## Ba2LaNbO6 [I4/m]
BEEF-vdW results
volume: 16.6 Å³/atom
experiment: Ba2LaNbO6 (C2/m): volume 15.61 Å³/atom (300 K, diffraction)

## indium monophosphide (InP) [I4/m]
DFT-PBEsol results
volume: 21.2 Å³/atom
experiment: InP (F-43m): volume 25.41 Å³/atom (diffraction)

## Zr2AlSiGe [Imm2]
r²SCAN+SOC results
volume: 17.7 Å³/atom

## Ba2Cu3P [Pmm2]
DFT-PBEsol results
volume: 22.9 Å³/atom

## NiGaSn [F-43m]
DFT (r2SCAN) results
volume: 17.2 Å³/atom

## ZrCu2Ga [Fm-3m], -0.75% uniaxial strain along [111]
r²SCAN+rVV10+SOC results
volume: 14.6 Å³/atom

## Cr3Ru [Immm]
hybrid DFT (HSE06) results
volume: 11.8 Å³/atom

## LiScPb2O6 [R3]
r²SCAN+rVV10 results
volume: 12.4 Å³/atom

## Pb7SnTe8 [Fm-3m]
r²SCAN0 results
volume: 34.2 Å³/atom

## MoNiAl2 [Fm-3m]
BEEF-vdW results
volume: 13.8 Å³/atom

## La3In2 [Immm]
PET-OMAD-S (machine-learned potential) results
volume: 30.2 Å³/atom

## Ba2VO4 [I4/mmm], +2% biaxial strain in the (100) plane
hybrid DFT (HSE06) results
volume: 15.5 Å³/atom

## Hg5S3SeTe [R3m]
MS-PBEl results
volume: 28.9 Å³/atom

## CsRb3Sr2Ca2As4 [Fmm2]
SevenNet-l3i5 (machine-learned potential) results
volume: 39.0 Å³/atom

## Fe6Al3VSi2 [Cmmm], uniaxial strain ε = -0.8% along [001]
HISS results
volume: 10.6 Å³/atom

## CaCd2C3N6 [C2/m]
PET-OMAD-S (machine-learned potential) results
volume: 13.4 Å³/atom